BaAg2AlS4 in I222 was studied in PET-OMAD-S (machine-learned potential), where its heat of formation equals -0.95 eV atom⁻¹.
GaAl₅InP₄Sb₃ in Cm was studied in PBEsol, where its heat of formation equals -0.27 eV atom⁻¹.
Within r2SCAN, Ga₂LaSi₂ in P3̄m1 is found to have a lattice parameter along the a axis of 4.298 angstrom, a cell length c of 6.817 angstrom, a calculated density of 5.094 g/cc and a mean nearest-neighbour distance of 2.634 angstrom.
CoLi₂Sr₂O₂S₂ in I4/mmm was studied in MACE-MPA-0 (machine-learned potential) (remark: doubtful: it relaxed to a cell whose proportions differ from the given one's by over 8%), where its lowest ω_opt(Γ) (< 0 if imaginary) equals 77.72 cm⁻¹.
Within HSE06, GaAlSrGe₂ in I4̄m2 is found to have an average DOS within approximately ±0.2 eV of the Fermi level of 0.165 states/eV per atom.
Al₂CuIr in P6̄m2 (lattice parameters set to NiCuAl₂ values) was studied in PBEsol (remark: doubtful), where its mean carrier speed at the Fermi energy equals 5.290 10⁵ m/s.
Within MS-B86bl, AlBNP in Pmm2 is found to have an average DOS within approximately ±0.2 eV of the Fermi level of 0.151 states/eV per atom and a mean carrier speed at the Fermi energy of 8.918 10⁵ m/s.
Within BEEF-vdW, AuO in P4₂/mmc is found to have a basal-plane resistivity scaling figure of merit (ρ_0λ) of 20.80 10⁻¹⁶ Ω m² and a ρ_0λ along c of 16.94 10⁻¹⁶ Ω m².
ZnHg₂Be₃S₆ in P3m1 (biaxially strained by -1.2% in the (0001) plane) was studied in PET-OMat-S (machine-learned potential), where its energy relative to the unstrained structure equals 2.238 meV/atom and its mean biaxial stress (tension positive) equals -1.515 GPa.
M'-type TaYO₄ (biaxially strained by -0.5% in the (010) plane) was studied in EV93, where its ⟨ε_∞⟩ equals 4.450 and its long-wavelength index of refraction (isotropic average) equals 2.110.
Within LAK, Zn₂Rh₂LaB in P4/mmm is found to have a heat of formation of -0.60 eV atom⁻¹.
Pb₂HgCl₄ in C2/m was studied in r2SCAN, where its V/N equals 36.3 Å³/atom.
nitratine (NaNO₃) was studied in r2SCAN, where its lowest ω_opt(Γ) (< 0 if imaginary) equals 64.30 cm⁻¹.
AuY in Cmcm was studied in PET-OMat-S (machine-learned potential), where its lowest ω_opt(Γ) (< 0 if imaginary) equals 64.51 cm⁻¹.
Au₂Pt₃ in R3̄m was studied in r²SCAN+SOC, where its calculated bandgap equals 0.00 eV.
In experiments on unstrained HfO2 (phase not stated), the static permittivity is 25 (298 K). Within PBEsol, cotunnite HfO2 in Pnma (-2% uniaxial strain along [010]) is found to have an ε(0) of 24.9.
Within LDA, Ga₅N₂As₃ in Imm2 is found to have a heat of formation of -0.31 eV atom⁻¹.
Ba3AlO5 in I4/mcm was studied in r2SCAN, where its average DOS within approximately ±0.4 eV of the Fermi level equals 0.782 states/eV per atom.
Within MACE-MPA-0 (machine-learned potential), TaLaBa₂O₆ in R3̄ (+2.4% [11̄00] uniaxial strain) is found to have a V/N of 16.7 Å³/atom.
Within HSE06, ZnCu₂Sc₃ in P4/mmm (-0.5% [110] uniaxial strain) is found to have a lowest ω_opt(Γ) (< 0 if imaginary) of 103.7 cm⁻¹.
RuRh₃ in Pm3̄m was studied in HISS, where its V/N equals 13.3 Å³/atom.
Zn₂HgCdMg₂Te₆ in P2 (biaxially strained by +1.2% in the (001) plane) was studied in HSE06, where its calculated bandgap equals 1.06 eV.
RbCsSb₂F₈ in C2 was studied in PBEsol, where its calculated density equals 4.144 g/cc, its mean nearest-neighbour distance equals 2.168 angstrom, its lattice parameter along the a axis equals 13.53 angstrom, its cell length b equals 4.776 angstrom, its ∠(a, c) of the conventional cell equals 103.7 degrees and its average of the 4 shortest interatomic distances from the Sb site equals 2.033 angstrom.
Measurements on unstrained CuAl (C2/m) find a volume of 14.03 Å³/atom (diffraction). Within PBEsol, CuAl in P6/mmm (+2.4% [11̄00] uniaxial strain) is found to have a V/N of 14.9 Å³/atom.